PBE gives stishovite (SiO2) (P42/mnm) a volume per atom of 8.0 Å³ per atom. Experiment gives SiO2 (P42/mnm) a volume of 7.79 Å³/atom (diffraction).
PBE predicts that rhombohedral ScAl2BiO6 (R3) has a volume per atom of 10.8 Å³ per atom.
PBE predicts that orthorhombic W4MoN5 (Amm2) (-1% uniaxial strain along [010]) has a density of states within about 0.2 eV of the Fermi energy of 0.533 states/eV per atom, a ΔE vs. the undeformed cell of 1.767 meV/atom and an applied uniaxial stress (σ > 0 for tension) of -5.527 GPa.
PET-OMat-S (machine-learned potential) predicts that monoclinic BiFeTa2O8 (Cm) (-1% uniaxial strain along [010]) has a volume per atom of 13.0 Å³ per atom.
PBE0 predicts that trigonal Ge5Si3 (P3m1) (+0.8% uniaxial strain along [1-100]) (remark: doubtful: the step to a band edge, which was taken from another method's bands, may not hold here) has a theoretical electronic band gap of 1.59 eV.
PET-OMat-S+D3(BJ) (machine-learned potential) gives tetragonal AlBN2 (P-4m2) a volume per atom of 8.1 Å³ per atom.
r²SCAN predicts that trigonal Cd6SeSTe4 (P3) (+1.2% uniaxial strain along [1-100]) has an electron effective mass m* of 0.10 m0.
PBE0@PBE predicts that orthorhombic Sr2CaWO6 (Pmmn) has a theoretical electronic band gap of 5.35 eV. When Sr2CaWO6 (double perovskite, P21/c) is measured, the band gap is 3.51 eV (powder, optical gap quoted from earlier work).
PBEsol gives a nanosheet of AlCl3 an ionization potential of 7.88 eV.
PBE+U gives Rb2MgFeF6 (R-3m) an E_f of -3.15 eV/atom.
PBEsol gives monoclinic Ti2V2CN (C2/m) (-0.5% biaxial strain in the (001) plane) a density of states within about 0.4 eV of the Fermi energy of 0.610 states/eV per atom, a ΔE vs. the undeformed cell of 0.916 meV/atom and an average in-plane normal stress (+ tensile, − compressive) of -2.510 GPa.
HSE06@PBE predicts that trigonal Ga4Se3S (P3m1) (+1% biaxial strain in the (0001) plane) has a theoretical electronic band gap of 1.38 eV.
HSE06@PBE gives orthorhombic WMoO6 (Pmn21) (+2% biaxial strain in the (010) plane, other dimensions held) a theoretical electronic band gap of 3.29 eV.
r²SCAN predicts that rhombohedral NaNbO3 (R3m) has a volume per atom of 12.4 Å³ per atom. Measurements on NaNbO3 (Pbcm) find a volume of 11.88 Å³/atom (diffraction).
PBEsol gives tetragonal CdGa2GeN4 (I-4) (-1.5% biaxial strain in the (001) plane) a strain perpendicular to the (001) plane of 1.668 %.
PBE predicts that monoclinic NiCu5 (C2/m) has a theoretical electronic band gap of 0.00 eV.
PET-OMat-S (machine-learned potential) gives layered LiNiO2 (R-3m) a volume per atom of 8.7 Å³ per atom.
PBE predicts that monoclinic Hf2TiCrN4 (P2/m) (+1.5% biaxial strain in the (100) plane, other dimensions held) has a density of states within about 0.4 eV of the Fermi energy of 0.440 states/eV per atom, a largest atomic spin magnetic moment of 1.791 Bohr magnetons, a ΔE vs. the undeformed cell of 8.531 meV/atom and an average in-plane normal stress (+ tensile, − compressive) of 8.400 GPa.
PBEsol gives rhombohedral NaTaN2 (R-3m) (on the lattice of CuTaN2) an electron effective mass m* of 0.76 m0.
MACE-MPA-0 (machine-learned potential) predicts that AlInGa4P4As2 (Cm) (+2% biaxial strain in the (100) plane, other dimensions held) has a ΔE vs. the undeformed cell of 10.19 meV/atom and an average in-plane normal stress (+ tensile, − compressive) of 3.395 GPa.
PBEsol gives monoclinic Rb2K3Cl5 (C2/m) (-2% biaxial strain in the (001) plane) an electron effective mass m* of 0.37 m0.
SCAN gives orthorhombic NbMo (Cmmm) a density of states within about 0.2 eV of the Fermi energy of 0.609 states/eV per atom and an average electron speed at the Fermi level of 7.764 10⁵ m/s.
PBEsol gives Chevrel-phase LiMo6Se8 a cell length a of 9.508 Å, a unit-cell parameter c of 11.31 Å, a volumetric mass density of 6.833 g/cm3 and an average nearest-neighbor distance of 2.523 Å.
PET-OMat-S (machine-learned potential) predicts that cubic VNiSi (F-43m) has an E_f of -0.36 eV/atom.